Calculated properties

Compound & Space group & System & experiment & Functional & Remark & Result \\
\hline
In2CoNiSb2 & R3m & +0.5% biaxial strain in the (10-10) plane & - & DFT (r2SCAN) & without LO-TO splitting & top zone-centre optical mode 192 1/cm \\
GeSi5C5Sn & P3m1 & at 10 GPa & - & GFN1-xTB (tight binding) & - & volume 12.3 Å3/atom \\
RhAsS & P2₁3 & - & - & DFT (r2SCAN) & - & E_f -0.75 eV atom⁻¹ \\
Sb3GaP4 & P3m1 & - & - & r²SCAN+D4+SOC & doubtful: the gap is so narrow that the bands may be inverted & electron band mass 0.44 m0 \\
Sn₃Ge₂C & I-4m2 & under uniaxial strain of +1% in the [001] direction & - & DFT-PBEsol & - & lowest zone-centre optic mode frequency (negative when imaginary) 44.16 1/cm \\
InTe-II & - & (111)-plane biaxial strain: +1.2% & unstrained InTe (Fm-3m): volume 29.22 Å³/atom (diffraction) & MACE-MPA-0 (machine-learned potential) & - & volume 31.5 Å3/atom \\
monoclinic Y₂O₃ & - & under uniaxial strain of +2.25% in the [100] direction & - & DFT-PBEsol & - & energy relative to the unstrained structure 2.763 meV/atom; stress along the uniaxial loading direction (positive for tension) 2.951 GPa \\
HfTi₂C₃ & P-3m1 & under an applied pressure of 10 GPa & - & hybrid DFT (HSE06) & - & computed bandgap energy 0.00 eV \\
HP3-SiS₂ & - & (110)-plane biaxial strain: -1.6% & - & GLLB-SC & - & computed Eg (direct) 5.309 eV \\
Sb₂Te₂Se & P2₁/m & - & Sb2Te2Se (alloy, R-3m): band gap 0.38 eV (4.2 K, infrared transmission) & DFT (r2SCAN) & - & computed Eg (direct) 0.563 eV \\
KTlS₃ & Cmc2₁ & applied [001]–[010] shear of +3.38% & - & mTASK & - & computed Eg (direct) 2.176 eV \\
Zr₃Pt₄As₄ & I-42m & - & - & DFT-PBEsol & - & volume 20.4 Å3/atom \\
ScPd2Zn3 & P4mm & - & - & mBEEF & doubtful: it includes the strain energy of another functional's geometry & E_f -0.55 eV atom⁻¹ \\
La₂Hf₂O₇ & C2/m & - & - & r²SCAN+D3(BJ)-ATM & - & E_f -3.69 eV atom⁻¹ \\
BeCdGe₂P₄ & I-4 & - & - & hybrid DFT (HSE06) & - & computed bandgap energy 1.75 eV \\
Au₂NiIn & I-4m2 & cell parameters taken from Au₂AgIn & - & r²SCAN+rVV10 & - & net magnetization 0.00 μ_B/atom \\
MoCo2 & Immm & - & - & PET-OMat-S (machine-learned potential) & - & E_f 0.05 eV atom⁻¹ \\
GaScN2 & C2/m & - & - & BEEF-vdW & - & volume 10.9 Å3/atom \\
PtSiGe & Pmn21 & - & - & hybrid DFT (HSE06) & - & incompressibility 148 GPa \\
AgCl & P63mc & - & AgCl (Fm-3m): smallest direct gap 5.15 eV & DFT (LDA) & - & computed Eg (direct) 0.763 eV \\
SrHgAsI & R-3m & - & - & optB88-vdW & - & lowest zone-centre optic mode frequency (negative when imaginary) 16.87 1/cm \\
Zr₃SnO₈ & P-43m & - & - & hybrid DFT (HSE06) & - & lowest zone-centre optic mode frequency (negative when imaginary) 123.0 1/cm \\
LaCu₂Ga & R-3m & - & - & DFT (r2SCAN) & - & E_f -0.36 eV atom⁻¹ \\
NbMoCu & P4/nmm & - & - & hybrid DFT (HSE06) & - & volume 15.1 Å3/atom \\
Ga₄PN₂Sb & Pm & - & - & DFT (r2SCAN) & - & lowest zone-centre optic mode frequency (negative when imaginary) 67.90 1/cm \\
CoGe₂ & Pnnm & cell parameters taken from IrGe₂ & unstrained CoGe2 (phase not stated): band gap 0 eV (metallic, no gap) & GAM & - & computed bandgap energy 0.00 eV \\
CdO & P3m1 & - & CdO (Fm-3m): volume 12.95 Å³/atom (diffraction) & BEEF-vdW & - & volume 17.5 Å3/atom \\
Sr₂PBr & I4₁/amd & - & - & DFT (r2SCAN) & - & mh* (harmonic average over directions) 0.760 m0; highest Γ-point phonon frequency of the simulation cell 260.6 1/cm \\
InAl₃AsSb₃ & R3m & - & - & DFT (r2SCAN) & - & E_f -0.31 eV atom⁻¹ \\
NbSi₄C₅ & P3m1 & - & - & hybrid DFT (HSE06) & doubtful: it includes the strain energy of another functional's geometry & E_f -0.11 eV atom⁻¹ \\
Nb₃VC₂Si₂ & Pm & - & - & AM05 & - & electronic density of states near the Fermi level (within about 0.2 eV) 0.511 states/eV per atom \\
TaTe₂ & P6₃/mmc & cell parameters taken from VTe₂ & - & rVV10 & - & electronic density of states near the Fermi level (within about 0.2 eV) 0.828 states/eV per atom \\